First-principles data

- AlTaO4 in I41md: MACE-MPA-0 (machine-learned potential) cell volume per atom 11 A^3/atom; vs measured: AlTaO4 (C2/m): volume 11.73 Å³/atom (diffraction)
- rhombohedral BaAg<sub>2</sub>Ga in R-3m: PET-OMat-S (machine-learned potential) cell volume per atom 27 A^3/atom
- L12 PtCu<sub>3</sub>: r2SCAN+SOC cell volume per atom 12 A^3/atom
- monoclinic Cu<sub>2</sub>SnS<sub>3</sub> in Cc, -3% biaxial strain in the (001) plane: PW91 cell volume per atom 20 A^3/atom; vs measured: unstrained Cu2SnS3 (Cc): volume 20.06 Å³/atom (293 K, diffraction)
- cubic Mn<sub>3</sub>CuZn<sub>4</sub> in Im-3m, -3% biaxial strain in the (111) plane: PBE cell volume per atom 13 A^3/atom
- rock salt NdS: PBE cell volume per atom 24 A^3/atom; vs measured: volume 23.03 Å³/atom (diffraction)
- monoclinic RbAu<sub>3</sub>S<sub>2</sub> in C2/m: MACE-MPA-0 (machine-learned potential) cell volume per atom 30 A^3/atom
- orthorhombic ordered Zr<sub>0.25</sub>Ti<sub>0.75</sub>O<sub>2</sub> in Cmmm: rigid-ion Morse (force field) cell volume per atom 11 A^3/atom
- rhombohedral Ge<sub>9</sub>Si<sub>5</sub> in R3m, -1.6% biaxial strain in the (0001) plane: Tersoff (force field) cell volume per atom 21 A^3/atom
- hexagonal ordered Ta<sub>0.5</sub>Nb<sub>0.5</sub>C in P-6m2: PET-OMat-S (machine-learned potential) cell volume per atom 11 A^3/atom
- H2HgO4Sn in Pmc2_1, ε_biax = +2% in the (001) plane: PBEsol cell volume per atom 11 A^3/atom
- SrZrSe3 in P63/mmc, at 0.5 GPa: PET-OMat-S (machine-learned potential) cell volume per atom 27 A^3/atom
- tetragonal TiRuIrAl in P4mm, +2% uniaxial strain along [110]: PBE cell volume per atom 14 A^3/atom
- GeSiO4 in Cmmm, +2.4% uniaxial strain along [001]: PET-OMAD-S+D3(BJ) (machine-learned potential) cell volume per atom 9 A^3/atom
- monoclinic PdPtCo<sub>2</sub>O<sub>4</sub> in C2/m, +1% uniaxial strain along [001]: PET-OMat-S (machine-learned potential) cell volume per atom 11 A^3/atom
- orthorhombic Pt<sub>3</sub>Cd<sub>3</sub>In<sub>2</sub> in Pmm2: MACE-MPA-0 (machine-learned potential) cell volume per atom 19 A^3/atom
- cubic CsPbF3 in Pm-3m: MACE-MPA-0 (machine-learned potential) cell volume per atom 24 A^3/atom; vs measured: volume 22.12 Å³/atom (diffraction)
- orthorhombic SCl in Aea2: r2SCAN+D3(BJ) cell volume per atom 27 A^3/atom
- Ta3V7Ge6 in P-62m, +1.5% biaxial strain in the (10-10) plane: PBEsol cell volume per atom 15 A^3/atom
- MnCoS2 in R-3m: PBEsol cell volume per atom 13 A^3/atom
- TaCoAl in Cmmm, at 1.5 GPa: PBE cell volume per atom 14 A^3/atom
- monoclinic Sn<sub>2</sub>Si<sub>3</sub>C<sub>4</sub>Ge in Cm, +2% biaxial strain in the (001) plane: PBEsol cell volume per atom 15 A^3/atom
- tetragonal Rb<sub>2</sub>CaH<sub>4</sub> in I4/mmm: rVV10 cell volume per atom 21 A^3/atom; vs measured: volume 21.57 Å³/atom (diffraction)
- ZrSn3C4 in Pm, at 3 GPa: PBE cell volume per atom 16 A^3/atom
- hexagonal VNb<sub>5</sub>N<sub>6</sub> in P-6m2, -1% biaxial strain in the (11-20) plane: PET-OMAD-S (machine-learned potential) cell volume per atom 10 A^3/atom
- CsFe2Se3 in Cmcm: PBE (remark: not the ground state) cell volume per atom 29 A^3/atom
- tetragonal Mg<sub>5</sub>LaY<sub>4</sub> in P4/mmm: PBE cell volume per atom 28 A^3/atom
- 3C-SiC, +1% uniaxial strain along [001]: GFN1-xTB (tight binding) cell volume per atom 11 A^3/atom; vs measured: unstrained SiC (F-43m): volume 10.35 Å³/atom (diffraction)
- tetragonal Li<sub>3</sub>La in P4/mmm: PET-OMat-S (machine-learned potential) cell volume per atom 27 A^3/atom
- monoclinic IrCoNi<sub>2</sub>Si<sub>4</sub> in Pm, +2.4% biaxial strain in the (001) plane: GFN1-xTB (tight binding) (remark: doubtful: it relaxed to a cell whose proportions differ from the given one's by over 8%) cell volume per atom 14 A^3/atom
- monoclinic Pt<sub>3</sub>PdGe<sub>2</sub>Si<sub>2</sub> in Pm, +0.8% uniaxial strain along [100]: r2SCAN cell volume per atom 16 A^3/atom
- monoclinic FeCd<sub>13</sub> in C2/m, +3% uniaxial strain along [010]: PET-OMat-S (machine-learned potential) cell volume per atom 22 A^3/atom